We ran DFT-PBE on Ba₄GaTaO₈ (C2/m) (+2.4% uniaxial deformation along [100]) and found that its volume is 16.5 Å³ per atom.
When Ti3Nb (Imm2) is calculated with PET-OMAD-S (machine-learned potential), the volume is 16.9 Å³ per atom.
When ScBa2BiO6 (P4/mmm) (+1.5% biaxial strain in the (001) plane) is calculated with DFT-PBEsol, the volume is 15.2 Å³ per atom.
We ran DFT-PBE on GeSb₂SeTe₃ (Imm2) (external pressure of 2 GPa) and found that its volume is 30.4 Å³ per atom.
We ran DFT (r2SCAN) on Nb4MoN5 (R-3m) (at 20 GPa) and found that its volume is 10.0 Å³ per atom.
When K₂Pd₃Se₄ (Fddd) is calculated with PET-OMAD-S (machine-learned potential), the volume is 24.9 Å³ per atom.
When GeSc₂SeTe₃ (Imm2) (-1.5% uniaxial deformation along [010]) is calculated with DFT (LDA), the volume is 25.4 Å³ per atom.
When Ge2ZrSnO6 (R3m) (-1% biaxial strain in the (10-10) plane) is calculated with DFT (LDA), the volume is 13.5 Å³ per atom.
We ran DFT (LDA) on trimagnesium diarsenide (Pn3̄m) and found that its volume is 22.7 Å³ per atom. When it is measured, the volume is 22.70 Å³/atom (diffraction).
When LiAu₃ (Pm3̄m) is calculated with DFT-PBE, the volume is 16.7 Å³ per atom. In the lab, LiAu3 (Pm-3m) shows a volume of 15.68 Å³/atom (diffraction).
We ran DFT-PBE on Ga₄AsBi₃ (Amm2) and found that its volume is 31.0 Å³ per atom.
We ran PBEsol+D3(BJ) on Ga3AlSb4 (Cm) (-1.2% biaxial strain in the (001) plane) and found that its volume is 27.9 Å³ per atom.
We ran DFT (LDA) on AuCu3-type ScIn₃ and found that its volume is 21.3 Å³ per atom. In the lab, it shows a volume of 22.18 Å³/atom (diffraction).
When ScInAl2N4 (I-4) is calculated with PET-OMAD-S (machine-learned potential), the volume is 12.5 Å³ per atom.
When VN (P63mc) is calculated with revPBE, the volume is 10.9 Å³ per atom. Measurements on VN (Fm-3m) find a volume of 8.82 Å³/atom (293 K, diffraction).
When Co₂WMoO₈ (P2) is calculated with PET-OMat-S (machine-learned potential), the volume is 11.3 Å³ per atom.
We ran DFT-PBE on Zn₄SSeTe₂ (Pm) and found that its volume is 25.6 Å³ per atom.
When Ti₂Si₃C₅ (P3m1) (external pressure of 10 GPa) is calculated with SevenNet-0 (machine-learned potential), the volume is 11.0 Å³ per atom.
We ran DFT-PBE on Ta₂VC₃ (I4/mmm) and found that its volume is 10.6 Å³ per atom.
We ran DFT (LDA) on delafossite PdCoO₂ (ε_biax = +2% in the (0001) plane) and found that its volume is 10.1 Å³ per atom.
We ran DFT-PBEsol on TiNb₅N₆ (R32) and found that its volume is 10.2 Å³ per atom.
We ran DFT-PBEsol on Ag₃In₃N₂Bi₂ (P4mm) and found that its volume is 20.6 Å³ per atom.
When InZrCN (P4/mmm) is calculated with DFT-PBE, the volume is 13.3 Å³ per atom.
We ran DFT-PBEsol on Mg2STe (P3m1) and found that its volume is 27.5 Å³ per atom.
We ran r2SCAN+rVV10 on GaBNAs (P-6m2) and found that its volume is 17.5 Å³ per atom.
We ran MACE-MPA-0 (machine-learned potential) on MgZn₆O₇ (C2/m) and found that its volume is 10.1 Å³ per atom.
When MnSbO3 (R3m) is calculated with DFT-PBEsol, the volume is 12.5 Å³ per atom.
We ran RPBE on NiAs₂Se₆ (P3̄1m) and found that its volume is 23.2 Å³ per atom.
We ran DFT-PBE on Cu₈SbAs₃ (Amm2) (ε_biax = -0.5% in the (010) plane) and found that its volume is 15.0 Å³ per atom.
We ran EAM (force field) on Fe₄Co₅Pt (Cmmm) (+1% uniaxial deformation along [001]) and found that its volume is 11.6 Å³ per atom.
We ran r2SCAN+D3(BJ) on NaWO₃ (Pm3̄m) and found that its volume is 11.6 Å³ per atom. In the lab, it shows a volume of 11.41 Å³/atom (diffraction).
We ran PET-OMAD-S (machine-learned potential) on Sr₂TiPbO₆ (P4/mmm) (external pressure of 7.5 GPa) and found that its volume is 12.8 Å³ per atom.